Calculated properties

tetragonal Ga2S2Te (space group I4_1md, no. 109), Ge-on-S substitution, 1 in 16 by PBE0 → computed widest band gap in the vicinity of the Fermi level 3.192 eV, computed electronic gap between occupied and empty levels 3.192 eV
monoclinic Ag2HgGeS3Te (space group Cm, no. 8) by r²SCAN+D3(BJ) → computed widest band gap in the vicinity of the Fermi level 0.223 eV, computed electronic gap between occupied and empty levels 0.223 eV
triclinic Cu2ZnSnS3Se (space group P1, no. 1), Te-on-S substitution (site 2 of 3), 1 in 12 by r²SCAN+D3(BJ) → computed widest band gap in the vicinity of the Fermi level 0.308 eV, computed electronic gap between occupied and empty levels 0.308 eV
monoclinic In5NP4 (space group Cm, no. 8) by M08-SO → computed widest band gap in the vicinity of the Fermi level 1.433 eV, computed electronic gap between occupied and empty levels 1.433 eV
rhombohedral SrCaSSe (space group R3m, no. 160) by DD-r²SCANH → computed widest band gap in the vicinity of the Fermi level 3.871 eV, computed electronic gap between occupied and empty levels 3.871 eV
monoclinic BaH2O7Br2 (space group C2/c, no. 15) by PBEsol+SOC → computed widest band gap in the vicinity of the Fermi level 4.247 eV, computed electronic gap between occupied and empty levels 4.247 eV
RbPS3 (space group Immm), Sb substituting for P, 1 in 8 by HLE17 → computed widest band gap in the vicinity of the Fermi level 1.877 eV, computed electronic gap between occupied and empty levels 1.877 eV
monoclinic La2C2N4O (space group C2/c, no. 15), P-on-O substitution, 1 in 6 by PBEsol (remark: doubtful) → computed widest band gap in the vicinity of the Fermi level 1.379 eV
θ-Al2O3 by PBEsol → computed widest band gap in the vicinity of the Fermi level 4.543 eV, computed electronic gap between occupied and empty levels 4.543 eV [experiment: band gap 7.4 eV (θ)]
tetragonal Cs3IrO4 (space group I4/mmm, no. 139) by optB88-vdW → computed widest band gap in the vicinity of the Fermi level 0.760 eV, computed electronic gap between occupied and empty levels 0.000 eV
monoclinic TeAsI (space group C2/m, no. 12), neutral interstitial Li, 36-atom cell by r²SCAN+D3(BJ) → computed widest band gap in the vicinity of the Fermi level 0.644 eV, computed electronic gap between occupied and empty levels 0.000 eV
orthorhombic SrSnO3 (space group Imma, no. 74) by HSE06 → computed widest band gap in the vicinity of the Fermi level 3.544 eV, computed electronic gap between occupied and empty levels 3.544 eV [experiment: SrSnO3 (Pnma): optical gap 4.1 eV (roughly, an indirect gap, at an unstated temperature)]